First-principles data

cubic diamond (C), (110) slab, 12.6 Å film, hydrogen-capped by DFT (PBEsol) -> calculated band gap 2.10 eV [experiment: bulk C (diamond II, Fd-3m): band gap 5.47 eV]
Mo3SeS5, free-standing 2D crystal by DFT (PBE) (remark: doubtful) -> EA 3.85 eV
tetragonal LaPd2Al2 in P4/nmm, No. 129, (100) slab, 4.4 Å film by DFT (PBEsol) -> calculated band gap 0.00 eV
orthorhombic Ga2AlSbAs2 in Imm2, No. 44, (100) slab, 8.3 Å film by PBE+rVV10L -> EA 4.08 eV
L12 Pt3Zn, neutral Pt vacancy (V_Pt), 32-atom cell by DFT (PBEsol) -> D(E) averaged from about 0.4 eV below to about 0.4 eV above EF 0.780 states/eV per atom
galena (PbS), (001) slab, 14.7 Å film by DFT (PBEsol) -> ionisation energy 4.31 eV [experiment: PbS (Fm-3m): ionisation energy 5 eV (photoemission threshold)]
Zn3CdAs8 in C222 by WC -> calculated largest eigenvalue gap in the neighborhood of the Fermi level 0.248 eV, calculated energy gap between occupied and unoccupied states 0.248 eV
trigonal Pb3HfZrTiO9 in P3m1, No. 156 by mBJ -> average electron effective mass 1.98 m0
AuCu3-type LuGa3, (111) slab, 12.0 Å film by DFT-LDA (remark: doubtful) -> workfunction 4.32 eV
monoclinic SnSSe in C2/m, No. 12, free-standing 2D crystal, 2 layers by PBEsol+D3(BJ) -> ionisation energy 6.17 eV
rhombohedral BiFeO3 in R3c by r2SCAN meta-GGA (remark: not the ground state) -> mean atomic volume 12.6 Å³ per atom [experiment: volume 12.47 Å³/atom (295 K, diffraction)]
tungstenite (WS2) in P6_3/mmc, No. 194, free-standing 2D crystal, 3 layers by HSE06@PBE -> EA 3.63 eV [experiment: WS2 (R3m): electron affinity 3.62 eV (film, 1 layer, inverse photoemission with UPS)]
trigonal NiCuIn in P3m1, No. 156 by PET-OMat-S (machine-learned potential) -> lowest Γ-point phonon frequency excluding acoustic modes (imaginary reported as negative) 73.43 cm⁻¹
Nb4CN2 in I-4m2, (100) surface, 6.6 Å film by r2SCAN+SOC -> D(E) averaged from about 0.2 eV below to about 0.2 eV above EF 0.484 states/eV per atom
orthorhombic Nb2S3Te in Pmn2_1, No. 31 by PBE+D3(BJ) -> mean atomic volume 20.6 Å³ per atom
monoclinic CrPSe4 in C2/m, No. 12, free-standing 2D crystal, 2 layers by rev-vdW-DF2 -> ⟨dNN⟩ 2.290 Å, thickness excluding van der Waals radii 10.18 Å, mean layer spacing 6.338 Å
CaCH2O3Cl in C2/m, neutral Cl vacancy, 32-atom cell by PBE+D3 -> total spin moment ms of the cell 1 Bohr magnetons, highest spin moment of any atom 0.176 Bohr magnetons
orthorhombic PdNiSi2 in Pmn2_1, No. 31, neutral Pd-on-Ni antisite defect (Pd_Ni), 32-atom cell by r2SCAN meta-GGA -> D(E) averaged from about 0.4 eV below to about 0.4 eV above EF 0.273 states/eV per atom
orthorhombic Cs4MnCoS4 in I222, No. 23 by DFT (PBE) (remark: doubtful) -> directionally averaged hole effective mass (harmonic mean) 2.934 m0, enthalpy of mixing ΔH_mix from the Ibam end members Cs2MnS2 and Cs2CoS2 9.682 meV/atom
InGa3AlAs5 in Imm2, (010) surface, 6.1 Å film by DFT (PBEsol) -> ⟨dNN⟩ 2.475 Å, distance between the top and bottom atomic planes of the slab 4.719 Å, shortest interatomic distance 2.442 Å
LaBi2 in Cmce, Zr substituting for La, 1 in 8 by DFT (PBEsol) -> D(E) averaged from about 0.4 eV below to about 0.4 eV above EF 0.414 states/eV per atom
monoclinic Sr2Pd2In in C2/c, No. 15, substitutional Pb impurity at the In site (Pb_In), 25% Pb by r2SCAN+rVV10 -> D(E) averaged from about 0.4 eV below to about 0.4 eV above EF 0.442 states/eV per atom
monoclinic Mg3ZnSSeTe2 in Pm, No. 6 by PBE0@PBE -> calculated band gap 2.88 eV
trigonal CrPtTe4 in P-3m1, No. 164, (10-10) slab, 13.7 Å film by PET-OMat-S (machine-learned potential) -> surface energy per unit area 0.57 J m-2
tetragonal PtBi2 in I4/mmm, No. 139 by DFT (PBE) -> mean atomic volume 25.7 Å³ per atom [experiment: PtBi2 (Pa-3): volume 25.08 Å³/atom (diffraction)]
trigonal Ga5AlP4As2 in P3m1, No. 156 by GFN1-xTB (tight binding) -> second-order elastic constant C44 28.07 GPa, ν_VRH 0.275, calculated Vickers hardness (empirical relation) 5.279 GPa
CdZnO2 in Cmmm by DFT-LDA -> formation energy per atom -1.32 eV per atom
Pt3Se4Te2 in P-3m1, neutral Pt vacancy (next to 3 Se and 3 Te), 36-atom cell by PBE+D3(BJ) -> average outward movement of the atoms coordinating the defect site 0.020 Å, largest host-atom relaxation distance 0.206 Å
orthorhombic Ta3MoCo2 in Fmm2, No. 42, (110) slab, 8.6 Å film by DFT (PBE) -> calculated band gap 0.00 eV
monoclinic Ge2STe in Cm, No. 8, (010) slab, 8.0 Å film by HSE06 hybrid DFT -> ionisation energy 5.10 eV
LiAgI2O6 in P3 by HSE06@PBE -> calculated band gap 3.59 eV
MgO, (001) slab, 6.3 Å film by DFT (PBE) (remark: doubtful: it includes the strain energy of another functional's geometry) -> surface energy per unit area 0.84 J m-2 [experiment: surface energy 1.15 J/m² (rock-salt, (001) face)]